First-principles data

trigonal Zn2Cd6S7Se (P3m1) / DFT-HSE06 / theoretical minimum vertical band gap: 1.739 eV / 50th-percentile optical transition energy: 6.840 eV
Ba9Ge4O (I4/m), +0.5% uniaxial strain along [001] / DFT-HSE06 / theoretical minimum vertical band gap: 0.528 eV / E_strained − E_unstrained: 0.110 meV/atom / σ_uniaxial (tensile > 0): 0.236 GPa
tetragonal CaCdMo2O8 (I-4) / r2SCAN50 / theoretical minimum vertical band gap: 7.495 eV / 50th-percentile optical transition energy: 12.30 eV
tetragonal SrCaSn2O6 (P4/mmm) / GW (G0W0@HSE06) / theoretical minimum vertical band gap: 4.222 eV
monoclinic SnGe3S2TeSe (Cm) / DFT-HSE06 / theoretical minimum vertical band gap: 0.369 eV
monoclinic MgPb3S4 (C2/m), +2% biaxial strain in the (001) plane / TPSSh / theoretical minimum vertical band gap: 1.809 eV
monoclinic gallium antimonate (C2/m) / HSE12 / theoretical minimum vertical band gap: 3.854 eV
rhombohedral HfZr2Ti2O10 (R3m), at 5 GPa / DFT-HSE06 / theoretical minimum vertical band gap: 3.375 eV
C10H6Se2 (P-1), +2% biaxial strain in the (001) plane / HSE06+D3 / theoretical minimum vertical band gap: 3.266 eV
trigonal Al3PAsSb (P3m1), on the lattice of Ga3PAsSb / DFT-HSE06 / theoretical minimum vertical band gap: 1.324 eV
SrTe3 (P-421m), at 1 GPa / r2SCANh / theoretical minimum vertical band gap: 1.555 eV
tetragonal cadmium selenide (P4_2/mnm), +3% biaxial strain in the (100) plane / PBE0 / theoretical minimum vertical band gap: 1.952 eV [measured: unstrained CdSe (wurtzite, P63mc): band gap = 1.73 eV]
tetragonal CuScS2 (P-4m2) / r2SCANh / theoretical minimum vertical band gap: 2.816 eV / 50th-percentile optical transition energy: 5.451 eV [measured: CuScS2 (P3m1): smallest direct gap = 2.3 eV (optical absorption)]
monoclinic Be3SeTe2 (Cc) / DFT-HSE06 / theoretical minimum vertical band gap: 3.109 eV
orthorhombic-I hafnium oxide, +3% shear strain between [001] and [010] / M11 / theoretical minimum vertical band gap: 11.97 eV [measured: unstrained HfO2 (monoclinic, P21/c): smallest direct gap = 5.61 eV (powder, 300 K, diffuse reflectance)]
Cs2MgI4 (P21/m) / DFT-HSE06 / theoretical minimum vertical band gap: 4.658 eV